Calculated properties

## KBeF3 (#4)
r²SCAN+rVV10 results
net moment: 0.0 μB/atom

## La3Co2N4 (#139)
DFT-r2SCAN results
density: 6.56 g/cm³
energy above competing phases: 173 meV/atom
cohesive energy: 5.36 eV/atom
states at Fermi level: 0.38 per eV per atom

## SrLuCuSe3 (Cmcm)
DFT-HSE06 results
calculated band gap: 1.9 eV

## Zn3VSiN5 (#4)
DFT-r2SCAN results
volume: 11 Å³/atom

## BeCN2 (#8)
r²SCAN, on the structure from r²SCAN+rVV10, of the electrons alone results
refractive index in r2SCAN: 1.877
birefringence in r2SCAN: 0.564

## HgCd4O5 (#8)
DFT-r2SCAN results
energy of formation: -1.1 eV/atom

## TiSbI3Cl4 (#186), gap: HSE06, wavelength: 589, thickness: 500
r²SCAN+D4 with independent particles and HSE06's gap, where absorption reaches 1 per μm results
remark: by direct transitions alone, 0.03 eV above the indirect gap
photon energy at which absorption reaches 1 per μm: 2.40 eV

## SrCaFe2O5 (#8)
r²SCAN+U results
volume: 13 Å³/atom

## LiMn4AsSe3 (#8)
DFT-r2SCAN results
net moment: 0.0 μB/atom

## Hf3NiRh2As3 (P3m1)
DFT-r2SCAN results
volume: 18 Å³/atom

## LiMnAs (P-62m)
DFT-r2SCAN results
volume: 16 Å³/atom
measured: LiMnAs (P4/nmm): volume 18.72 Å³/atom (diffraction)

## P2Br7Cl11 (#1)
r²SCAN+D4 results
calculated least direct gap: 2.25 eV